{"compound": "GeSbSe3", "space_group": "R3m", "method": "r²SCAN+rVV10", "remark": "without LO-TO splitting", "highest optical phonon frequency at Γ [cm-1]": 238}
{"compound": "ordered In0.5Al0.5Bi", "space_group": "P-4m2, no. 115", "system": "on the lattice of InAlSb2", "method": "r2SCAN", "remark": "without LO-TO splitting", "highest optical phonon frequency at Γ [cm-1]": 321}
{"compound": "ordered AlAs0.4P0.6", "space_group": "R3m, no. 160", "system": "-1.5% biaxial strain in the (0001) plane", "method": "PBEsol", "remark": "without LO-TO splitting", "highest optical phonon frequency at Γ [cm-1]": 460}
{"compound": "dhcp Pd", "space_group": "P63/mmc", "method": "HSE06", "remark": "without LO-TO splitting", "highest optical phonon frequency at Γ [cm-1]": 216}
{"compound": "CdLiKO2", "space_group": "P3m1, no. 156", "method": "MACE-MPA-0 (machine-learned potential)", "remark": "without LO-TO splitting", "highest optical phonon frequency at Γ [cm-1]": 474}
{"compound": "antiperovskite AgMn3N", "method": "r2SCAN", "remark": "not the ground state; without LO-TO splitting", "highest optical phonon frequency at Γ [cm-1]": 588}
{"compound": "AlGa2In3P6", "space_group": "C222, no. 21", "method": "PET-OMAD-S (machine-learned potential)", "remark": "without LO-TO splitting", "highest optical phonon frequency at Γ [cm-1]": 408}
{"compound": "YSi2 (yttrium disilicide)", "space_group": "I4/mmm, no. 139", "method": "r2SCAN", "remark": "without LO-TO splitting", "highest optical phonon frequency at Γ [cm-1]": 524}
{"compound": "Sc2SbSe", "space_group": "P4/mmm, no. 123", "method": "r2SCAN", "remark": "without LO-TO splitting", "highest optical phonon frequency at Γ [cm-1]": 258}
{"compound": "hexagonal lanthanum(III) oxide", "system": "+3.6% shear strain between [1-100] and [0001]", "expt.": "unstrained La2O3 (P-3m1): highest zone-centre phonon 408 cm⁻¹ (single crystal, Raman spectroscopy)", "method": "PBEsol", "remark": "without LO-TO splitting", "highest optical phonon frequency at Γ [cm-1]": 441}
{"compound": "Lu2SrSe4", "space_group": "Fd-3m, no. 227", "method": "r2SCAN", "remark": "without LO-TO splitting", "highest optical phonon frequency at Γ [cm-1]": 201}
{"compound": "TiRb2Cl4Br2", "space_group": "I4/mmm, no. 139", "system": "+0.8% biaxial strain in the (001) plane", "method": "r2SCAN", "remark": "without LO-TO splitting", "highest optical phonon frequency at Γ [cm-1]": 330}
{"compound": "ZrV3S5Te3", "space_group": "P3m1, no. 156", "system": "on the lattice of Hf3ZrS5Te3", "method": "r²SCAN+D3(BJ)", "remark": "without LO-TO splitting", "highest optical phonon frequency at Γ [cm-1]": 312}
{"compound": "ZnRh2O4", "space_group": "Fd-3m", "method": "PBEsol", "remark": "without LO-TO splitting", "highest optical phonon frequency at Γ [cm-1]": 601}
{"compound": "In3BP4", "space_group": "R3m, no. 160", "system": "on the lattice of Ga3BP4", "method": "r2SCAN", "remark": "without LO-TO splitting", "highest optical phonon frequency at Γ [cm-1]": 844}
{"compound": "ordered Cd0.5Zn0.5Te", "space_group": "Pmm2, no. 25", "system": "+2% biaxial strain in the (001) plane", "method": "bond-order (force field)", "remark": "without LO-TO splitting", "highest optical phonon frequency at Γ [cm-1]": 232}
{"compound": "Si3C", "space_group": "P-3m1, no. 164", "method": "HSE06", "remark": "without LO-TO splitting", "highest optical phonon frequency at Γ [cm-1]": 782}
{"compound": "magnesiocoulsonite (V2MgO4)", "system": "+3% biaxial strain in the (001) plane, other dimensions held", "method": "MACE-MPA-0 (machine-learned potential)", "remark": "not the ground state; without LO-TO splitting", "highest optical phonon frequency at Γ [cm-1]": 530}
{"compound": "Bi2S3 (bismuth trisulfide)", "space_group": "P2_1/m, no. 11", "method": "r2SCAN", "remark": "without LO-TO splitting", "highest optical phonon frequency at Γ [cm-1]": 271}
{"compound": "Cs2ThBr5I", "space_group": "I4mm", "method": "PBE0", "remark": "without LO-TO splitting", "highest optical phonon frequency at Γ [cm-1]": 186}
{"compound": "CdSnGeO4", "space_group": "Pmc21", "method": "HSE06", "remark": "without LO-TO splitting", "highest optical phonon frequency at Γ [cm-1]": 675}
{"compound": "Pb2SrS3", "space_group": "P-3m1, no. 164", "method": "PBEsol", "remark": "without LO-TO splitting", "highest optical phonon frequency at Γ [cm-1]": 244}
{"compound": "Be5Se2Te3", "space_group": "I-4m2", "method": "GFN1-xTB (tight binding)", "remark": "without LO-TO splitting", "highest optical phonon frequency at Γ [cm-1]": 677}
{"compound": "AgKCs2F6", "space_group": "Fm-3m, no. 225", "method": "MACE-MPA-0 (machine-learned potential)", "remark": "without LO-TO splitting", "highest optical phonon frequency at Γ [cm-1]": 432}
{"compound": "SnBrI", "space_group": "C2/m, no. 12", "system": "on the lattice of PbBrI", "method": "r²SCAN+rVV10", "remark": "without LO-TO splitting", "highest optical phonon frequency at Γ [cm-1]": 139}
{"compound": "Si2Te", "space_group": "Cmcm, no. 63", "system": "at 2 GPa", "method": "r²SCAN+rVV10", "remark": "without LO-TO splitting", "highest optical phonon frequency at Γ [cm-1]": 511}
{"compound": "PbHgCu2S4", "space_group": "I-42m, no. 121", "system": "+2% biaxial strain in the (001) plane, other dimensions held", "method": "r2SCAN", "remark": "without LO-TO splitting", "highest optical phonon frequency at Γ [cm-1]": 279}
{"compound": "Ga3Ca3Ge2SbO14", "space_group": "P321, no. 150", "method": "MACE-MPA-0 (machine-learned potential)", "remark": "without LO-TO splitting", "highest optical phonon frequency at Γ [cm-1]": 754}
{"compound": "MoV5", "space_group": "P-3m1, no. 164", "system": "-1.2% biaxial strain in the (0001) plane", "method": "r2SCAN", "remark": "without LO-TO splitting", "highest optical phonon frequency at Γ [cm-1]": 290}
{"compound": "alpha-quartz silicon(IV) oxide", "system": "+4.5% shear strain between [1-100] and [0001]", "expt.": "unstrained SiO2 (P3221): highest zone-centre phonon 1157 cm⁻¹ (1.5 K, infrared reflectivity fit)", "method": "non-SCC DFTB (tight binding)", "remark": "without LO-TO splitting", "highest optical phonon frequency at Γ [cm-1]": 1206}
{"compound": "SrAsH", "space_group": "P2_1/m, no. 11", "system": "-1.6% biaxial strain in the (010) plane", "method": "r2SCAN", "remark": "without LO-TO splitting", "highest optical phonon frequency at Γ [cm-1]": 1993}
{"compound": "wurtzite gallium monoarsenide", "space_group": "P6_3mc, no. 186", "system": "-1.5% biaxial strain in the (11-20) plane", "expt.": "GaAs (P63mc): highest zone-centre phonon 267 cm⁻¹ (nanostructure, Raman scattering at room temperature)", "method": "HSE06", "remark": "without LO-TO splitting", "highest optical phonon frequency at Γ [cm-1]": 275}